Calculations on InAlSe$_{2}$Te in Cm, monoclinic (uniaxial [100] strain of -0.75%) with PBE+D3(BJ) yield a density of states within about 0.2 eV of the Fermi level of 0.149 states/eV per atom, an energy relative to the unstrained cell of 0.276 meV/atom and a uniaxial stress, positive in tension of -0.419 GPa.
Calculations on Nb$_{5}$MoC$_{3}$N$_{3}$ in P3m1, trigonal (+0.75% isotropic strain within the (0001) plane) with SevenNet-l3i5 (machine-learned potential) yield a volume of 11 Å³/atom.
With RPBE, we obtain for Sc$_{2}$Se$_{2}$Te in I$\bar{4}$m2, tetragonal (remark: doubtful: the gap is so narrow that the bands may be inverted) a hole mass (harmonic mean over directions) of 1.022 m_e.
Calculations on Mg2Cd2SSeTe2 in Pmm2 (-1% biaxial strain in the (001) plane) with PBE yield an energy relative to the unstrained cell of 0.893 meV/atom and a mean in-plane stress, positive in tension of -0.431 GPa.
Calculations on Al$_{3}$Ag in Pm$\bar{3}$m, cubic with MACE-MPA-0 (machine-learned potential) yield a volume of 17 Å³/atom.
Calculations on a nanosheet of platinum diselenide with PET-OMAD-S (machine-learned potential) yield a lowest optical phonon at the zone centre (negative if imaginary) of 177.9 cm⁻¹.
With PBE+D3, we obtain for a nanosheet of tin monoxide (in-plane ε$_{xx}$ = ε$_{yy}$ = +0.8%) (remark: without LO-TO splitting) a highest zone-center phonon of 547 cm-1.
When ZnS0.5Te0.5 (alloy) is measured, the band gap is 2.36 eV. With GW (G0W0@PBE), we obtain for Zn2STe in P3m1 a calculated band gap of 1.0 eV.
Calculations on TaAl in Cmmm with r²SCAN yield a density of 10.43 g/cm³, a mean distance to the nearest neighbour of 2.817 Å, a lattice constant a of 3.798 Å, a lattice constant b of 4.161 Å, a lattice constant c of 4.190 Å and a mean distance from the Ta site to its 12 nearest neighbours of 2.866 Å.
Calculations on ScV$_{2}$N$_{2}$Br in P$\bar{6}$m2, hexagonal with PBEsol yield a bulk modulus of 164 GPa.
Calculations on LaLuSe$_{3}$ in P2$_{1}$/m, monoclinic with revPBE yield a calculated smallest direct gap of 1.524 eV.
With rigid-ion Morse (force field), we obtain for Sn2GeSiO8 in Cmmm (-1% uniaxial strain along [010]) an energy relative to the unstrained cell of 1.547 meV/atom and a uniaxial stress, positive in tension of -4.932 GPa.
As measured, PdSe2 (distorted pyrite-type orthorhombic, Pbca) has a density of 6.77 g/cm³. Calculations on pyrite-type palladium diselenide (relaxed from the pyrite structure) with rVV10 yield a density of 6.905 g/cm³, a mean distance to the nearest neighbour of 2.528 Å, a lattice constant a of 6.336 Å and a shortest distance from Pd to another atom of 2.654 Å.
Calculations on AuYO2 in P3m1 with PBEsol yield a volume of 16 Å³/atom.
With r²SCAN, we obtain for SnGe$_{3}$ in P$\bar{4}$m2, tetragonal (uniaxial [110] strain of +2%) a density of states within about 0.2 eV of the Fermi level of 0.029 states/eV per atom.
Calculations on Li$_{2}$TaNbO$_{6}$ in R$\bar{3}$, rhombohedral (-2% isotropic strain within the (0001) plane) with PBE0@PBE yield a calculated smallest direct gap of 5.694 eV.
Calculations on KCu2VSe4 in Ama2 (-3% biaxial strain in the (100) plane, other dimensions held) with PBE yield a mean distance to the nearest neighbour of 2.465 Å, a shortest distance from Se to its first shell of neighbours of 2.293 Å and a longest distance from Se to its first shell of neighbours of 2.412 Å.
With PBEsol, we obtain for BaSrMn2O6 in P4/mmm (on the lattice of BaSrTa2O6) a mean distance to the nearest neighbour of 2.177 Å and a mean distance from the Mn site to its 6 nearest neighbours of 2.026 Å.
Calculations on Ta$_{2}$Nb$_{2}$CN$_{3}$ in P4/mmm, tetragonal (at a pressure of 2 GPa) with revTPSS yield a density of states within about 0.2 eV of the Fermi level of 0.463 states/eV per atom.
With GFN1-xTB (tight binding), we obtain for SnGe$_{9}$ in Imm2, orthorhombic (uniaxial [001] strain of +1.6%) a volume of 25 Å³/atom.
Experiment gives Cs2GeF6 (Fm-3m) a volume of 20.18 Å³/atom (diffraction). Calculations on cesium hexafluorogermanate in Fm$\bar{3}$m, cubic with LDA yield a volume of 18 Å³/atom.
Calculations on Pb$_{3}$Si$_{3}$N$_{8}$ in R$\bar{3}$m, rhombohedral with PET-MAD-S 1.6 (machine-learned potential) yield an elastic constant C44 of 102.2 GPa, a Poisson's ratio (Hill average) of 0.254, a longitudinal speed of sound in a polycrystal of 6.457 km/s, a transverse speed of sound in a polycrystal of 3.710 km/s and an elastic Debye temperature of 540.5 K.
With EAM (force field), we obtain for MoCoAl$_{10}$ in R$\bar{3}$, rhombohedral (remark: doubtful: it relaxed to a cell whose proportions differ from the given one's by over 8%; without LO-TO splitting) a highest zone-center phonon of 298 cm-1.
With PBEsol, we obtain for ScInGa$_{2}$O$_{6}$ in R3, rhombohedral ((0001) plane strained biaxially by +2.4%, remaining dimensions unchanged) a mean in-plane stress, positive in tension of 10.39 GPa.
With PBE, we obtain for a nanosheet of TiSnSSe$_{3}$ (uniaxial strain of +2% parallel to the shortest primitive vector, no Poisson relaxation) a uniaxial stress, positive in tension of 1.210 N/m.
With PBEsol, we obtain for Co$_{3}$Pd in P$\bar{6}$m2, hexagonal a density of states within about 0.2 eV of the Fermi level of 0.986 states/eV per atom, a mean Fermi velocity of 3.014 10⁵ m/s, a spin polarisation near the Fermi level of -66.95 %, a largest spin moment on one atom of 1.719 μB, a Drude plasma energy (mean over directions) of 5.911 eV and a Drude plasma energy (in the basal plane) of 6.129 eV.
Calculations on Cs$_{2}$LiGaH$_{4}$F$_{2}$ in C2/m, monoclinic (uniaxial [001] strain of -1%) with LDA yield a volume of 15 Å³/atom.
With PBE, we obtain for hafnium titanate in Pc, monoclinic (constrained to the HfZrO$_{4}$ lattice) a calculated smallest direct gap of 2.913 eV.
With PBE+D3(BJ), we obtain for Sc$_{2}$I$_{3}$Br$_{3}$ in R3, rhombohedral an elastic constant C13 of 3.55 GPa, an elastic constant C33 of 21.40 GPa, an elastic constant C44 of 5.25 GPa and a Poisson's ratio (Hill average) of 0.231.
Calculations on Li$_{2}$PtCd in F$\bar{4}$3m, cubic with PBEsol yield a bulk modulus of 75 GPa.
Calculations on CoAl$_{2}$ in Cmmm, orthorhombic with PW91 yield a density of states within about 0.2 eV of the Fermi level of 0.411 states/eV per atom.
With PBEsol, we obtain for AuNi in P4/nmm, tetragonal a density of 15.48 g/cm³, a mean distance to the nearest neighbour of 2.514 Å, a lattice constant a of 2.794 Å, a lattice constant c of 7.025 Å and a mean distance from the Ni site to its 12 nearest neighbours of 2.608 Å.